Crystal; Symmetry; System; Functional; Remark; Result; experimental value
Zn6Ag5Au; P-1, no. 2; neutral Ag vacancy defect (site 1 of 3), supercell size: 24 atoms; HSE06 hybrid DFT; doubtful: the k-mesh, or the interpolation on it, may be too coarse; electronic DOS in a window of about ±0.4 eV centered on the Fermi energy 0.229 states/eV per atom; -
Zn2Ag2Ba; I4/mmm, no. 139; -; r2SCAN meta-GGA; -; "a 4.802 Å; cell length c 10.04 Å"; -
InPd6Hf; P4/mmm, no. 123; -; DFT (PBEsol); doubtful: the average over energy may be far from the value at the Fermi level itself, and can even change the other way; electronic DOS in a window of about ±0.4 eV centered on the Fermi energy 0.488 states/eV per atom; -
Bi2Sr2KCs; P4mm, no. 99; -; DFT (PBEsol); -; computed band gap 0.59 eV; -
hexagonal YH3O3; -; (0001) surface plane, 3.5 Å thin film; r2SCAN meta-GGA; -; electron affinity (EA) 0.96 eV; -
ZrCoZn; P-62m; (10-10) surface, 5.9 Å film; HSE06 hybrid DFT; -; electronic DOS in a window of about ±0.2 eV centered on the Fermi energy 0.594 states/eV per atom; -
In9Ag3Ni2Pd; P3m1, no. 156; neutral Ni vacancy defect (next to 3 Ag and 8 In), supercell size: 45 atoms; r2SCAN+rVV10; -; electronic DOS in a window of about ±0.4 eV centered on the Fermi energy 0.293 states/eV per atom; -
CaRhSb2; P4/nmm; (100) surface, 8.6 Å film; HSE06 hybrid DFT; -; WF 3.94 eV; -
ZnRuHf2; P4/mmm, no. 123; (110) surface plane, 13.6 Å thin film; r2SCAN+SOC; -; surface energy σ 1.94 J/m²; -
Pd2B; Pnnm, no. 58; -; DFT (PBEsol); -; average volume per atom 12.4 A^3/atom; volume = 12.47 Å³/atom (diffraction)
Ga5BAs6; Pm, no. 6; -; PET-OMAD-S (machine-learned potential); -; formation enthalpy -0.18 eV atom⁻¹; -
Ag10ScMg; Imm2, no. 44; -; TM; doubtful: it includes the strain energy of another functional's geometry; formation enthalpy -0.08 eV atom⁻¹; -
GaZn2Au2Sc; P-3m1, no. 164; (10-10) surface plane, 11.6 Å thin film; DFT (PBEsol); -; WF 4.60 eV; -
Sn2PbCs2Te4; C2/m, no. 12; (010) surface plane, 6.6 Å thin film; HSE06 hybrid DFT; -; ionization potential (IP) 4.41 eV; -
Sn4Y3La; Cm, no. 8; -; r2SCAN meta-GGA; -; formation enthalpy -0.87 eV atom⁻¹; -
Cu5Si2S7; P1; Ni substituting for Cu (site 3 of 3), 1 in 10; DFT (PBEsol); -; substitutional energy 0.22 eV; -